W3Ni3B2 (space group P-62m); r2SCAN meta-GGA; computed band gap: 0.00 eV
Pd6Zn5 (space group I4/mmm); r2SCAN meta-GGA; computed band gap: 0.00 eV
Sn3Ta4O13 (space group R3m); G0W0 with spin-orbit coupling; computed band gap: 4.01 eV
MgP8Te (space group P2_1/m); r²SCAN+rVV10; computed band gap: 0.40 eV
ZrNiGe (space group P-62m); HSE06 hybrid DFT; computed band gap: 0.00 eV
BaBi3 (space group C2/m); HSE06 hybrid DFT; computed band gap: 0.00 eV
CsErO2 (space group I-42d); PBE0 (remark: 4f levels left out); computed band gap: 5.25 eV
Mg10N (space group C2/m); r2SCAN meta-GGA; computed band gap: 0.00 eV
ScGa2RhO6 (space group P21/m); G0W0 with spin-orbit coupling; computed band gap: 3.26 eV
CdVO3 (space group Cmcm); r²SCAN+U; computed band gap: 1.70 eV
AgAu2NbTe4 (space group P-42m); HSE06 hybrid DFT; computed band gap: 1.47 eV
Cu2MgTe2 (space group P-3m1); r2SCAN meta-GGA; computed band gap: 0.60 eV
NaInS2 (space group R-3m); HSE06 hybrid DFT; computed band gap: 2.83 eV; vs experiment: band gap 2.3 eV
chalcopyrite silver gallium telluride; an optimally tuned hybrid with spin-orbit coupling; computed band gap: 1.14 eV; vs experiment: band gap 1.32 eV (chalcopyrite, 298 K, direct)
realgar (tetraarsenic tetrasulfide); HSE06 hybrid DFT; computed band gap: 2.54 eV; vs experiment: band gap 2.4 eV (single crystal, photoconductivity threshold)
Na2Mg2Al(PO4)3 (space group Iba2); HSE06 hybrid DFT; computed band gap: 6.91 eV
BiNiO3 (bismuth nickelate) (space group P2_1/m); r²SCAN+U; computed band gap: 0.81 eV; vs experiment: BiNiO3 (triclinic distorted perovskite, P-1): band gap 1.1 eV (powder, soft X-ray emission and absorption)
MgAl3NOF12 (space group Pmm2); HSE06 hybrid DFT; computed band gap: 5.53 eV
Ca2Hf2ON3 (space group R-3m); r2SCAN meta-GGA; computed band gap: 0.00 eV
In2Te3 (space group R-3m); HSE06+D3; computed band gap: 0.00 eV; vs experiment: In2Te3 (α, F-43m): band gap 1.1 eV (298 K)
MgZn2O3 (space group Cmc2_1); HSE06+D3; computed band gap: 3.50 eV; vs experiment: MgZn2O3 (alloy, P63mc): band gap 3.99 eV (film, optical transmission)
BaBe4As3 (space group P4/mmm); GGA-PBEsol; computed band gap: 0.00 eV
LiTaOsSi (space group F-43m); HSE06 hybrid DFT; computed band gap: 1.04 eV
ordered Na0.5Li0.5Ca2SbO (space group P4/mmm); G0W0 with spin-orbit coupling; computed band gap: 1.75 eV